At the DFT (PBEsol) level, orthorhombic niobium gallium carbide (Nb3GaC) (space group Cmcm, No. 63) shows a density of states within about 0.4 eV of the Fermi energy of 0.444 states/eV per atom. At the DFT (r2SCAN) level, CaC6 (space group R-3m) shows a cell length a of 4.329 angstrom, a c-axis length of 13.38 angstrom, a calculated density of 2.573 g/cm³, a nearest-neighbor distance averaged over all atoms of 1.616 angstrom and a shortest nearest-neighbor distance of 1.443 angstrom. As measured, it has a = 4.33, c = 13.593 Å (powder X-ray diffraction). At the DFT (r2SCAN) level, hexagonal Co-Pd-Ni compound Co4PdNi (space group P-6m2, No. 187) shows a magnetic moment per atom of 1.40 μB/atom. According to DFT (PBEsol), the (100) surface plane of tetragonal scandium zirconium sulfide (ScZrS) (space group P4/nmm, No. 129) (3.6 Å slab) has a density of states within about 0.2 eV of the Fermi energy of 1.028 states/eV per atom.